evGW0@r²SCAN gives tetragonal Zn4HgSSe4 (I-4m2, tetragonal) a calculated smallest direct gap of 1.817 eV.
Experiment gives unstrained InCuTe2 (I-42d) a band gap of 0.95 eV. HSE06 hybrid DFT predicts that chalcopyrite InCuTe2 (-1% (001) biaxial strain) has a calculated smallest direct gap of 1.021 eV.
DFT-LDA predicts that triclinic C24H12B2N4S4 (P-1, triclinic) has a calculated smallest direct gap of 0.536 eV.
Experiment gives SrCu2O2 (I41/amd) a band gap of 3.3 eV (tetragonal, direct). r²SCAN-L predicts that tetragonal strontium copper oxide (SrCu2O2) (I41/amd, tetragonal) has a calculated smallest direct gap of 2.013 eV.
HSE06+D3(BJ) gives monoclinic copper bismuth oxide (CuBiO2) (P21/m, monoclinic) a calculated smallest direct gap of 2.188 eV and a hole mass (harmonic mean over directions) of 1.339 m_e.
vdW-DF2 predicts that hexagonal ordered InTe0.5Se0.5 (P-6m2, hexagonal) (remark: doubtful: the k-points may have missed a band edge, or a crossing of bands) has a calculated smallest direct gap of 0.541 eV.
r²SCAN+D3(BJ) gives monoclinic hafnium zirconium titanium selenide (Hf2ZrTiSe8) (P2, monoclinic) (+1.6% (100) biaxial strain) a calculated smallest direct gap of 0.527 eV.
DD-r²SCANH predicts that monoclinic HgCN2 (P21/c, monoclinic) (-0.5% (001) biaxial strain) has a calculated smallest direct gap of 3.827 eV and a median energy of the optical transitions of 8.451 eV.
SCAN predicts that Lu2SSe2 (Immm) (-2% uniaxial strain along [001]) has a calculated smallest direct gap of 1.828 eV.
DD-RSH-CAM predicts that orthorhombic CO2 (Pbcn, orthorhombic) (P = 2 GPa) has a calculated smallest direct gap of 12.17 eV.
As measured, YTaO4 (C2/c) at ambient pressure has a band gap of 5.0 eV (transmittance). GW (G0W0 from LDA) predicts that tetragonal yttrium tantalum oxide (YTaO4) (P-4m2, tetragonal) (P = 7.5 GPa) has a calculated smallest direct gap of 4.417 eV.
Experimentally, Mg2GeO4 (spinel, Fd-3m) has an optical gap of 5.1 eV (film, spectroscopic ellipsometry). SCAN gives tetragonal Mg2GeO4 (I-42d, tetragonal) (+3% (001) biaxial strain) a calculated smallest direct gap of 3.823 eV.
HSE06 hybrid DFT gives rhombohedral Tl2BaSe2O8 (R-3m, rhombohedral) a calculated smallest direct gap of 5.683 eV.
Experiment gives BaMoO4 (scheelite, I41/a) at ambient pressure an optical gap of 4.47 eV (powder, ball-milled 30 min at 850 rpm, crystallite size 27 nm, UV-Vis absorption). HSE06 hybrid DFT predicts that BaMoO4 (I41/a) (at 16 GPa) has a calculated smallest direct gap of 5.662 eV.
rVV10 gives monoclinic C2H6Mg (P21/c, monoclinic) a calculated smallest direct gap of 2.544 eV.
GGA-PBEsol gives orthorhombic gold mercury indium sulfide (AuHg2InS4) (Pmn21, orthorhombic) a calculated smallest direct gap of 0.879 eV.
MS-PBEl predicts that monoclinic Sn2Pb4S3Se3 (Cm, monoclinic) (-1% (100) biaxial strain) has a calculated smallest direct gap of 0.336 eV.
HSE06 hybrid DFT predicts that CaIrO3-type ZnGeO3 (remark: doubtful) has a calculated smallest direct gap of 3.728 eV.
HSE06 hybrid DFT gives NaGaGeSe4 (I-4) (on the lattice of AgGaGeSe4) a calculated smallest direct gap of 2.957 eV.
HSE06+D3 predicts that tetragonal CClP (I4mm, tetragonal) (P = 1.5 GPa) has a calculated smallest direct gap of 4.011 eV, a hole mass (harmonic mean over directions) of 1.010 m_e, an elastic constant C11 of 9.95 GPa, an elastic constant C12 of 14.41 GPa, an elastic constant C13 of 6.36 GPa and an elastic constant C33 of 28.35 GPa.
GW (G0W0 from r²SCAN) predicts that orthorhombic zinc cadmium telluride (Zn2CdTe3) (Cmc21, orthorhombic) has a calculated smallest direct gap of 2.156 eV.
HSE06@PBE predicts that orthorhombic BaSe2Mo2O11 (Cmc21, orthorhombic) (+2.25% (010) biaxial strain) has a calculated smallest direct gap of 4.235 eV.
HSE06+D3(BJ) gives monoclinic C2H5N7O4 (P21/c, monoclinic) (P = 1 GPa) (remark: doubtful: the cell isn't fully relaxed) a calculated smallest direct gap of 3.409 eV.
HSE06 hybrid DFT predicts that trigonal GaInY2C2O2 (P3m1, trigonal) has a calculated smallest direct gap of 2.418 eV.
HSE06 hybrid DFT gives KMgIrCl6 (P312) a calculated smallest direct gap of 3.935 eV and a median energy of the optical transitions of 10.71 eV.
As measured, unstrained CuScO2 (3-layer polytype, R-3m) has an optical gap of 3.88 eV (powder, UV-vis absorption spectra). CAM-B3LYP gives 2H-CuScO2 (P63/mmc, hexagonal) (shear strain of +1.5% between the [11-20] and [1-100] directions) a calculated smallest direct gap of 7.003 eV.
r2SCAN meta-GGA predicts that orthorhombic Ge3SeTe2 (Pmmn, orthorhombic) has a calculated smallest direct gap of 0.445 eV.
RS-DDH predicts that orthorhombic NbNa3S2Se2 (Cmm2, orthorhombic) (in the unit cell of Ag3NbS2Se2) has a calculated smallest direct gap of 4.217 eV.
vdW-DF3-opt1 gives monoclinic thallium yttrium bismuth sulfide (Tl2YBiS4) (P2/m, monoclinic) a calculated smallest direct gap of 1.328 eV.
HSE06 hybrid DFT gives hexagonal magnesium niobium oxide (Mg4Nb2O9) (P63/m, hexagonal) a calculated smallest direct gap of 5.693 eV.
SCAN+rVV10 predicts that tetragonal ordered Ba0.8Ca0.2O (I4/m, tetragonal) has a calculated smallest direct gap of 2.475 eV.
r²SCAN+D3(BJ) predicts that orthorhombic C3H5N3O8 (Cmc21, orthorhombic) (-1% (001) biaxial strain) has a calculated smallest direct gap of 4.105 eV.